{"formula": "Au₂Ca₂AsSb", "sg": "P3m1", "case": "(0001) plane strained biaxially by +3%", "xc": "SCAN", "electronic DOS in a window of about ±0.2 eV centered on the Fermi energy [states/eV per atom]": 0.081}
{"formula": "Cu4NiAl5", "sg": "P4/mmm", "xc": "PET-OMat-S (machine-learned potential)", "c44 [GPa]": 64.25, "VRH Poisson's ratio": 0.395}
{"formula": "FeF₄", "sg": "I4̄2m", "xc": "r2SCAN+rVV10", "net magnetic moment μ [μB per atom]": 0.80}
{"formula": "RbPbCl3", "sg": "R-3c", "case": "on the lattice of RbPbBr3", "xc": "HSE", "mean NN distance [Å]": 3.105, "mean distance between the chlorine site and the 2 closest atoms [Å]": 2.984}
{"formula": "Ca₃SiO", "sg": "Imma", "case": "uniaxially strained by -1% along [100]", "xc": "GW (G0W0 from r2SCAN)", "calculated energy gap [eV]": 0.93, "measured": "unstrained Ca3SiO (Imma): band gap = 0.87 eV (powder, diffuse reflectance)"}
{"formula": "Na₂SiN₂", "sg": "C2/m", "case": "at the lattice parameters of Na₂CN₂", "xc": "LDA", "calculated minimum direct band gap [eV]": 1.348}
{"formula": "chalcopyrite MgSiAs₂", "xc": "mBEEF", "calculated energy gap [eV]": 1.82, "measured": "band gap = 1.83 eV"}
{"formula": "SnZr₂SSe₅", "sg": "Cm", "case": "+1.6% (001) biaxial strain, out-of-plane dimension fixed", "xc": "BEEF-vdW", "strain energy E_s [meV per atom]": 3.789, "mean in-plane stress σ_∥ (positive = tensile) [GPa]": 1.307}
{"formula": "LaAgAuGa2", "sg": "P4/nmm", "xc": "rVV10", "softest optical mode frequency at q = 0 (negative if unstable) [cm⁻¹]": 26.94}
{"formula": "Hf₂Ge", "sg": "I4/mcm", "case": "uniaxially strained by +1.5% along [001]", "xc": "HSE", "atomic volume [Å³ per atom]": 19.5}
{"formula": "YTeS", "sg": "Cm", "xc": "MACE-MPA-0 (machine-learned potential)", "softest optical mode frequency at q = 0 (negative if unstable) [cm⁻¹]": 60.41}
{"formula": "Cu₃AsCl₃", "sg": "Pm", "xc": "PET-OMAD-S (machine-learned potential)", "bulk modulus K [GPa]": 27}